First-principles data

rhombohedral KCu4P2 (R-3m, No. 166) by r²SCAN+rVV10 -> density 5.19 g/cm³, energy above competing phases -10 meV/atom, cohesive energy 3.76 eV/atom, states at Fermi level 0.23 per eV per atom
tetragonal NaSi2BO6 (P43212, No. 96) by r2SCAN meta-GGA -> volume 11.9 Å³/atom
rhombohedral TlBa2TaO6 (R-3, No. 148) by r2SCAN meta-GGA -> computed least direct gap 3.00 eV
B2 NiGa (Pm-3m, No. 221), compare: structure by PBEsol against the same structure -> energy in PBEsol above the lower structure in its try's report 17 meV per atom
tetragonal Pt4Zn2Si (P4/mmm, No. 123) by r2SCAN meta-GGA -> phonon-limited resistivity at 300 K 5.7 μΩ cm
monoclinic Dy4TiS6 (C2/m, No. 12) by r2SCAN meta-GGA -> density 6.16 g/cm³, energy above competing phases 36 meV/atom, states at Fermi level 0.25 per eV per atom
orthorhombic AlPS4 (P222, No. 16) by r²SCAN+rVV10 -> energy of formation -0.67 eV/atom
orthorhombic NaAg3O2 (Ibam, No. 72) by r²SCAN with independent particles and HSE06's gap, where absorption reaches 1 per μm (remark: 0.50 eV above the gap) -> photon energy at which absorption reaches 1 per μm 2.28 eV
YBiCu2S4 (P3m1) by r2SCAN meta-GGA -> density 5.49 g/cm³, energy above competing phases 21 meV/atom, cohesive energy 4.21 eV/atom
Ti2Ga3 (P4/m) by r2SCAN meta-GGA -> phonon-limited resistivity at 300 K along the best direction in r2SCAN 22.44 μΩ cm, ratio of the highest to the lowest resistivity by direction in r2SCAN 1.93, phonon-limited resistivity at 77 K by Ziman's formula in r2SCAN 3.13 μΩ cm, rise of the phonon-limited resistivity with temperature at 300 K in r2SCAN 0.382 % per K, Drude lifetime of the electrons at 300 K in r2SCAN 13.6 fs, plasma energy in r2SCAN 3.66 eV
W2Re2Al11 (P-1) by r2SCAN meta-GGA -> net moment 0.00 μB/atom
rhombohedral BaTiO3 by r2SCAN meta-GGA (remark: without LO-TO splitting) -> top optical phonon 541 cm-1; vs measured: highest zone-centre phonon 522 cm⁻¹ (single crystal, Raman scattering)